First-principles data

ReIr4Be4Si (R3m) by DFT-r2SCAN -> volume per atom 11.3 Å³ per atom
Gd2S3-type scandium oxide (Pnma) by DFT-HSE06 -> volume per atom 10.3 Å³ per atom [experimental value: Sc2O3 (Ia-3): volume 11.89 Å³/atom (296 K, diffraction)]
LiBeB3N4 (Cm) by r²SCANh -> volume per atom 9.7 Å³ per atom
Rb2OsTaO6 (Fm-3m) by DFT-r2SCAN -> volume per atom 12.7 Å³ per atom